1. C2H6Cl2SO (space group P21), at 2 GPa: r2SCAN+D3(BJ) a 5.382 Å, lattice constant b 6.728 Å, c 7.586 Å, mass density 1.851 g/cc, ⟨dNN⟩ 1.339 Å, shortest H–X distance (X in the first shell) 1.083 Å
2. Ga2Ge2S5 (space group P-3m1, trigonal), -1.2% equibiaxial strain in (0001): r2SCAN+rVV10 a 3.587 Å, c 15.12 Å, mass density 4.388 g/cc, ⟨dNN⟩ 2.491 Å, shortest S–X distance (X in the first shell) 2.347 Å, longest S–neighbour distance in the first coordination sphere 2.683 Å
3. TiMnPd6 (space group P4/mmm): r2SCAN a 3.900 Å, c 7.823 Å, mass density 10.35 g/cc, ⟨dNN⟩ 2.742 Å
4. C6H12N2O8 (space group P-1, triclinic), at p = 2 GPa: HSE06+D3 a 5.732 Å, lattice constant b 6.000 Å, c 7.136 Å, mass density 1.811 g/cc, ⟨dNN⟩ 1.121 Å, shortest O–X distance (X in the first shell) 1.001 Å [measured: C6H12N2O8 (P-1): a = 6.149, b = 6.198, c = 7.364 Å (single crystal, 120 K, single-crystal X-ray diffraction, on the paper's own axes)]